Formula, Space group, System, Functional, Remark, Result, experiment
zinc-blende boron phosphide, -, -, PBE, -, volume 11.8 Å³ per atom, volume 11.68 Å³/atom (diffraction)
ordered Hf0.5Zr0.5O2, "Pc, monoclinic", -, PET-OMat-S+D3(BJ) (machine-learned potential), -, volume 11.2 Å³ per atom, -
TiMoN, "P3m1, trigonal", -, RPBE, -, volume 12.5 Å³ per atom, -
Hf4Al2CN, "P-3m1, trigonal", (0001)-plane biaxial strain: -2.4%, PBE, doubtful, energy relative to the unstrained cell 17.12 meV/atom, -
BaSnS2, P21/c, +3% biaxial strain in the (010) plane, HSE06@PBE, -, computed smallest direct gap 2.488 eV, "unstrained BaSnS2 (monoclinic, P21/c): band gap 2.4 eV"
Cd2SeTe, P3m1, -, PBE, -, volume 32.7 Å³ per atom, -
HgSnSe2, R-3m, -, HSE06, -, computed band gap 0.00 eV, -
YScInN3, "Cmmm, orthorhombic", -, PBE, -, formation energy -1.05 eV per atom, -